Simulation summary

1. Ba2CaO2F2 in I4/mmm, no. 139: r2SCAN net moment 0.0 μB/atom
2. CuAu in Pmma, no. 51, (111) surface: r2SCAN surface energy 1.2 J/m2
3. Zr3(CN2)N3 in Pmmm, no. 47: r2SCAN volume 14 Å³/atom
4. RhSnBr5 in P21, no. 4: r2SCAN shear modulus 4 GPa, Young's modulus 10 GPa
5. BeTe in F-43m, no. 216: HSE06 calculated band gap 2.7 eV; vs experiment: band gap 2.7 eV (zincblende)
6. NaCl-type SrSe, temperature: 300: r2SCAN+rVV10 lattice thermal conductivity in its best direction at 300 K by the Boltzmann equation in r2SCAN 17.72 W/(m K), mean lattice thermal conductivity with one isotope of each element at 300 K by the Boltzmann equation in r2SCAN 19.08 W/(m K), share of the heat-carrying phonons' scattering that is by four-phonon collisions at 300 K by the Boltzmann equation in r2SCAN 19.7 %, free path beyond which half of the heat is carried at 300 K by the Boltzmann equation in r2SCAN 45.8 nm, lattice thermal conductivity along a at 300 K by the Boltzmann equation in r2SCAN 17.72 W/(m K), lattice thermal conductivity along b at 300 K by the Boltzmann equation in r2SCAN 17.72 W/(m K)
7. Y2Cu2O5 in Pnma, no. 62: HSE06 largest atomic moment 0.70 μB, magnetisation 0.00 T, lead of parallel spins over the best other order -27 meV per magnetic atom
8. Ta2Nb2Ni2Pt3 in Cmmm, no. 65: r2SCAN shear modulus 105 GPa, Young's modulus 275 GPa
9. Hf5Te4 in I4/m, no. 87: PBEsol volume 23 Å³/atom
10. Dy2O2(CN2) in P-3m1, no. 164, (01-11) surface: r2SCAN (remark: 4f levels left out) semilocal electron affinity 1.54 eV, semilocal ionisation energy 5.89 eV
11. Ge15P8Te3Se in Pm-3n, no. 223, face: (1 0 0): r2SCAN+rVV10 (remark: with most of the surface rearranged) mean surface energy of the equilibrium shape 0.58 J/m², share of the equilibrium shape on its main form of face 89 %, flatness of the equilibrium shape 1, elongation of the equilibrium shape 1, sphericity of the equilibrium shape 0.96, formation energy of a 5 nm particle 0.075 eV per atom
12. Cs4Cd6S9 in P-1, no. 2: r2SCAN bulk modulus 22 GPa